Simulation summary

Crystal	Space group	Functional	Result	measured
KScS2	R-3m, rhombohedral	r²SCAN+rVV10	cell volume per atom 22.7 Å³ per atom	volume = 22.76 Å³/atom (292 K, diffraction)
Tl5VO5	P21, monoclinic	r²SCAN+rVV10	mass density 8.63 g/cm³; formation energy ΔE_cp relative to the most competing phases 20 meV per atom; cohesive energy E_c 4.21 eV per atom	-
Sn19Ge4	I-43m	r²SCAN	net magnetization 0.00 Bohr magnetons per atom	-
In3SiS4	I-43m, cubic	r²SCAN, from the Fermi surface	average plasma frequency 2.55 eV	-